1. BaFe2O4 (Ama2): r2SCAN+U crystallographic density Dx 4.58 g/cm³, signed distance to the hull of all other phases (positive above) -43 meV atom⁻¹; vs measured: BaFe2O4 (hexagonal, P63/mmc): density 4.78 g/cm³ (298 K, X-ray)
2. MgMnSi2O6 (C2/c): r2SCAN+U crystallographic density Dx 3.52 g/cm³, signed distance to the hull of all other phases (positive above) -11 meV atom⁻¹; vs measured: MgMnSi2O6 (kanoite, P21/c): density 3.66 g/cm³
3. As₂CdMg₂ (Cm, #8): r2SCAN+rVV10 signed distance to the hull of all other phases (positive above) 39 meV atom⁻¹, energy of cohesion 2.75 eV per atom
4. Cl₄Li₂Sr (Ama2, #40): GGA-PBE volume per atom 23.8 Å³ per atom
5. CaN₄U₂ (R3̄m, #166): r²SCAN magnetic moment 0.00 Bohr magnetons per atom
6. silver aluminate (AgAlO₂) (Pna2₁, #33): r²SCAN volume per atom 12.7 Å³ per atom; vs measured: volume 12.73 Å³/atom (diffraction)
7. ClORb₃ (R3̄c, #167): r²SCAN volume per atom 31.4 Å³ per atom
8. VO2 (Cmcm): r2SCAN+U heat of formation -2.33 eV per atom; vs measured: VO2 (distorted TiO2 type, P21/c): formation enthalpy -718 kJ/mol
9. Ag₆AsNd (Cmcm, #63), no spin: r²SCAN heat of formation -0.34 eV per atom
10. CsF₆Pb₂ (Fm3̄m, #225): r²SCAN heat of formation -2.49 eV per atom
11. Hg₂P₂Se₆ (C2/c, #15): r²SCAN magnetic moment 0.00 Bohr magnetons per atom
12. Ag₃CaFe₄O₁₂ (Im3̄, #204): r²SCAN magnetic moment 0.66 Bohr magnetons per atom
13. calcium peroxide (CaO₂) (P2₁2₁2₁, #19): r²SCAN magnetic moment 0.00 Bohr magnetons per atom
14. Ta3ReOs2Si3 (Ima2): GGA-PBE magnetic moment 0.00 Bohr magnetons per atom
15. As₄BaSn₄Sr (P6̄m2, #187), no spin: r²SCAN heat of formation -0.60 eV per atom
16. RbZn2PS (I4mm): r²SCAN volume per atom 22.8 Å³ per atom
17. Cl₄O₄PbU₂ (P2/m, #10): r2SCAN+rVV10 crystallographic density Dx 5.81 g/cm³, signed distance to the hull of all other phases (positive above) 35 meV atom⁻¹, energy of cohesion 5.50 eV per atom
18. As₃Mg₂NbNi₃ (Imm2, #44): r²SCAN magnetic moment 0.00 Bohr magnetons per atom
19. strontium monobromide (SrBr) (Ibam, #72): r²SCAN volume per atom 36.8 Å³ per atom
20. Hf₉Se (P6̄m2, #187), compare: mixture: LDA against the same mixture energy above the competing phase assemblage in the local-density approximation 41 meV atom⁻¹
21. TmAgTe2 (P3m1): HSE06 (remark: 4f levels left out) calculated band gap 1.74 eV
22. double perovskite CrLa₂MnO₆: r²SCAN volume per atom 11.9 Å³ per atom
23. Cs2HfF6 (Fm-3m): r2SCAN, harmonic lowest Γ-point optical phonon frequency (r2SCAN, negative if imaginary) 33 1/cm, ω_max(Γ) (r2SCAN, no LO-TO splitting) 586 1/cm, r2SCAN frequency of the softest cell-doubling mode (imaginary shown as negative) 22 1/cm, r2SCAN imaginary soft-mode frequency (most negative value, 0 if none) 0 1/cm, highest r2SCAN phonon frequency 586 1/cm, average phonon frequency (r2SCAN) 198 1/cm
24. BaLaMgO₆Sb (P2₁/m, #11): HSE06 calculated direct gap Eg^dir 5.34 eV